Simulation summary

[hybrid DFT (HSE06)] monoclinic IrAsTe (P21/c, monoclinic): computed least direct gap = 1.26 eV, computed band gap with spin-orbit coupling = 0.66 eV, computed least direct gap with spin-orbit coupling = 1.10 eV
[hybrid DFT (HSE06)] CaPbTi2O6 (Amm2): computed least direct gap = 3.71 eV, computed band gap with spin-orbit coupling = 3.69 eV, computed least direct gap with spin-orbit coupling = 3.69 eV
[hybrid DFT (HSE06)] orthorhombic AgPdSbSe3 (P212121, orthorhombic): computed least direct gap = 1.08 eV, computed band gap with spin-orbit coupling = 1.00 eV, computed least direct gap with spin-orbit coupling = 1.04 eV
[hybrid DFT (HSE06)] hexagonal SrAl2O4 (P6122, hexagonal): computed least direct gap = 5.67 eV, computed band gap with spin-orbit coupling = 5.67 eV; vs measured: SrAl2O4 (P21): band gap 6.5 eV
[hybrid DFT (HSE06)] pyrochlore Ce2Zr2O7: computed least direct gap = 3.32 eV
[hybrid DFT (HSE06)] trigonal Ba5Rh2O9 (P321, trigonal): computed least direct gap = 1.16 eV
[hybrid DFT (HSE06)] orthorhombic NbIrSe4 (Pmn21, orthorhombic): computed least direct gap = 0.56 eV, computed band gap with spin-orbit coupling = 0.44 eV, computed least direct gap with spin-orbit coupling = 0.44 eV
[hybrid DFT (HSE06)] triclinic MgVP2O7 (P-1, triclinic): computed least direct gap = 4.28 eV